{"compound": "InAl₃P₂Sb₂", "space_group": "Pmm2", "method": "DFT-r2SCAN", "cell volume per atom [Å³/atom]": 26}
{"compound": "GaAlSe3", "space_group": "Cm", "method": "PET-MAD-S 1.6+D3(BJ) (machine-learned potential)", "cell volume per atom [Å³/atom]": 22}
{"compound": "tetragonal SrZrO3", "space_group": "I4/mcm", "method": "r2SCAN+D3(BJ)-ATM", "cell volume per atom [Å³/atom]": 14, "experimental value": "SrZrO3 (Pnma): volume 13.79 Å³/atom (diffraction)"}
{"compound": "α-quartz SiO₂", "method": "rigid-ion Morse (force field)", "cell volume per atom [Å³/atom]": 13, "experimental value": "volume 12.58 Å³/atom (298 K, diffraction)"}
{"compound": "PdCoO₂ delafossite", "method": "MACE-MPA-0 (machine-learned potential)", "cell volume per atom [Å³/atom]": 11}
{"compound": "Na₃ClI₂", "space_group": "P3̄m1", "method": "PET-MAD-S 1.6 (machine-learned potential)", "cell volume per atom [Å³/atom]": 29}
{"compound": "SrCaZrTiO₆", "space_group": "I4̄", "method": "MACE-MPA-0 (machine-learned potential)", "cell volume per atom [Å³/atom]": 13}
{"compound": "In₆Al₄As₈SbP", "space_group": "P1", "method": "DFT-PBEsol", "cell volume per atom [Å³/atom]": 26}